Simulation summary

Pb4CdTe5 [I4/m]; GFN1-xTB (tight binding); bulk elastic modulus: 75 GPa
NaZnIrH6 [F-43m]; MACE-MPA-0 (machine-learned potential); ΔHf: -0.20 eV/atom
MgZn3Zr4Rh4 [I4mm]; HSE06; calculated band gap: 0.00 eV
MgSe [No. 160], under uniaxial strain of -1.6% in the [1-100] direction; PBEsol; calculated band gap: 2.53 eV [expt.: unstrained MgSe (zincblende, F-43m): band gap = 4.0 eV]
AsTeY2 [No. 166], at the lattice parameters of Y2PTe; r²SCAN; electron-phonon resistivity at 300 K: 21.7 μΩ·cm
CoPt3 [No. 12], (001) in-plane biaxial strain of +2.4%; r²SCAN (remark: without LO-TO splitting); highest-frequency Γ mode without LO–TO splitting: 198 1/cm
ScGa2AlN4 [Cmmm], +2% biaxial strain in the (010) plane; mBEEF; volume: 9.8 A^3/atom
AgGa2Ti3 [No. 123]; PBEsol; electronic density of states near the Fermi level (within about 0.2 eV): 0.896 states/eV per atom
delta-Al3Ni2; GAM (remark: without LO-TO splitting); highest-frequency Γ mode without LO–TO splitting: 399 1/cm
InSbSn [No. 156]; HSE06; bulk elastic modulus: 34 GPa
C16 Zr2Ni [I4/mcm]; EAM (force field); volume: 17.8 A^3/atom [expt.: volume = 18.32 Å³/atom (diffraction)]
CdHg2STe3Zn [No. 38], (001) in-plane biaxial strain of -1.6%; r²SCAN (remark: without LO-TO splitting); highest-frequency Γ mode without LO–TO splitting: 233 1/cm
AgAu4Zr [No. 216]; HSE06; calculated band gap: 0.00 eV
ceria (CeO2) [No. 225], (111) in-plane biaxial strain of +1.5%; HSE06; calculated band gap: 3.56 eV [expt.: unstrained CeO2 (fluorite, Fm-3m): band gap = 3.2 eV (single crystal, UV-visible absorption)]
GaAl4N5 [I4/m]; r²SCAN; lowest zone-center optical phonon frequency (negative if imaginary): 248.4 1/cm; average lattice thermal conductivity at room temperature: 30.47 W/(m·K); basal-plane (⊥ c) lattice thermal conductivity at room temperature: 30.82 W/(m·K); lattice thermal conductivity in the c direction at room temperature: 29.78 W/(m·K); average κL at room temperature (isotopically pure): 30.69 W/(m·K)
half-Heusler AsIrTi, (001) in-plane biaxial strain of -1%; mBJ; calculated minimum direct band gap: 1.329 eV